Simulation summary

Crystal & Space group & Case & Functional & Remark & Result & measured \\
\hline
SnGe7 & P-43m & - & GGA-PBE & - & formation energy per atom 0.0 eV per atom & - \\
cubic titania & Fm$\bar{3}$m & - & GW (G0W0@PBE) & - & calculated energy band gap 2.2 eV & TiO2 (phase not stated): band gap = 3.05 eV (at T above 800 K) \\
trigonal barium silicide & - & -1.5% biaxial strain in the (0001) plane & GGA-PBE & - & softest optical mode frequency at q = 0 (negative if unstable) 136.7 1/cm & - \\
hexagonal La2O3 & P-3m1 & at 3 GPa & PET-OMat-S+D3(BJ) (machine-learned potential) & - & atomic volume 16 Å³/atom & La2O3 (Ia-3) at ambient pressure: volume = 18.62 Å³/atom (diffraction) \\
Ti$_{3}$Mo$_{2}$Cu$_{5}$ & P3m1 & at 10 GPa & r²SCAN & - & unit-cell edge length a 2.646 Å; cell length c 22.00 Å; crystallographic density D$_{x}$ 8.127 g/cc; avg. NN distance r$_{NN}$ 2.577 Å; minimum first-shell coordination distance d$_{min}$ of Cu 2.463 Å; longest Cu–X distance (X = first-shell neighbor) 2.683 Å & - \\
1T-NiTe2 & P-3m1 & -2% uniaxial strain along [0001] & PBE+D3(BJ) & - & softest optical mode frequency at q = 0 (negative if unstable) 85.88 1/cm & - \\
SbGaN$_{2}$ & P$\bar{4}$m2 & - & GGA-PBE & without LO-TO splitting & highest optical phonon frequency at Γ 490 1/cm & - \\
ordered W$_{0.5}$Mo$_{0.5}$N & P$\bar{3}$m1 & +3% biaxial strain in the (11-20) plane & PET-OMAD-S (machine-learned potential) & - & energy difference ΔE with respect to the unstrained lattice 37.09 meV atom⁻¹; average in-plane normal stress (+ tensile, − compressive) 19.94 GPa & - \\
antimony sulfide iodide & P2$_{1}$/m & -1% uniaxial strain along [100] & PBE+D3(BJ) & - & calculated E$_{g}$ (direct) 1.493 eV & unstrained SbSI (phase not stated): smallest direct gap = 2.03 eV (thermoabsorption) \\
Na$_{4}$AgF$_{3}$Br$_{2}$ & Immm & +1% uniaxial strain along [010] & GGA-PBEsol & - & energy difference ΔE with respect to the unstrained lattice 0.246 meV atom⁻¹; stress along the uniaxial loading direction (positive for tension) 0.424 GPa & - \\
Li$_{2}$AgHF$_{2}$ & P$\bar{3}$m1 & - & SevenNet-l3i5 (machine-learned potential) & - & formation energy per atom -1.5 eV per atom & - \\
Pd4Ni3 & R-3m & no spin & GGA-PBEsol & - & unit-cell edge length a 2.666 Å; cell length c 44.05 Å; crystallographic density D$_{x}$ 11.06 g/cc; avg. NN distance r$_{NN}$ 2.518 Å & - \\